DFT results

Within DFT-r2SCAN, TiV3O8 (titanium vanadium oxide) [P2/m] (at a pressure of 5 GPa) is found to have a magnetic moment of 0.25 μB/atom.
the Co-Al compound CoAl [R-3m] (C2/m-type ordering) was studied in MACE-MPA-0 (machine-learned potential), where its volume equals 12.2 Å³/atom.
MgSn5O6 (magnesium tin oxide) [P4mm] was studied in PBEsol+D3(BJ) (remark: doubtful: it includes the strain energy of another functional's geometry), where its formation energy equals -1.54 eV/atom.
Within DFT-PBEsol, the Er-Nb-Mo compound ErNbMo2 [P2/m] is found to have a density of 10.69 g/cm³, a mean distance to the nearest neighbour of 2.751 Å, a lattice constant a of 2.811 Å, a lattice constant b of 4.480 Å, a lattice constant c of 5.638 Å and a β of the conventional cell of 98.29 °.
Experimentally, C (R-3m) has a volume of 8.74 Å³/atom (diffraction). Within rev-vdW-DF2, rhombohedral graphite (C) [R-3m] (started as R-3m (form 1)) is found to have a volume of 8.7 Å³/atom.
In2PAs [F-43m] ((001) in-plane biaxial strain of -1.6%) was studied in DFT-PBEsol, where its volume equals 26.2 Å³/atom.
Ti2P3I3 [Pm] was studied in r2SCAN+D3(BJ), where its volume equals 26.0 Å³/atom.
Within DFT-r2SCAN, Mn5Ni4Zn3O16 (manganese nickel zinc oxide) [P-4m2] is found to have a largest spin moment on one atom of 4.320 μB.
In the lab, unstrained ZnS (phase not stated) shows a density of 4.087 g/cm³ (298 K). In the lab, unstrained ZnS (wurtzite 10H, P63mc) shows a = 3.824, c = 31.2 Å. Within DFT-PBE, 10H-ZnS [P63mc] (+2% biaxial strain in the (10-10) plane) is found to have a lattice constant c of 32.08 Å, a density of 3.914 g/cm³, a mean distance to the nearest neighbour of 2.364 Å, a shortest distance from S to its first shell of neighbours of 2.364 Å, a longest distance from S to its first shell of neighbours of 2.392 Å and a strain normal to the (10-10) plane of -1.490 %.
La2Cl3Br3 [P-6] was studied in DFT-PBEsol (remark: doubtful), where its hole mass (harmonic mean over directions) equals 0.937 m_e.
Within DFT-PBE, rock-salt VH (remark: without LO-TO splitting) is found to have a highest zone-center phonon of 996 cm-1.
3C-GeC was studied in DFT-PBEsol, where its volume equals 11.9 Å³/atom.
Within DFT-PBEsol, HfTi3Si4 (hafnium titanium silicide) [Pmmm] (under uniaxial strain of -1% in the [010] direction) is found to have a volume of 14.8 Å³/atom.
the Ca-La-Sn compound Ca3La3Sn2 [Pmmm] was studied in optB88-vdW, where its bulk modulus equals 35 GPa.
Within PET-MAD-S 1.6 (machine-learned potential), CuZnAs (copper zinc arsenide) [F-43m] ((001) in-plane biaxial strain of +2%) is found to have an energy relative to the unstrained cell of 2.076 meV/atom and a mean in-plane stress, positive in tension of 0.932 GPa.
CuMnP (copper manganese phosphide) [P4/nmm] (under uniaxial strain of -2.4% in the [100] direction) was studied in DFT-PBE, where its lattice constant c equals 6.199 Å, its density equals 6.694 g/cm³, its mean distance to the nearest neighbour equals 2.305 Å, its shortest distance from Mn to its first shell of neighbours equals 2.245 Å, its longest distance from Mn to its first shell of neighbours equals 2.245 Å and its mean transverse strain equals 0.614 %.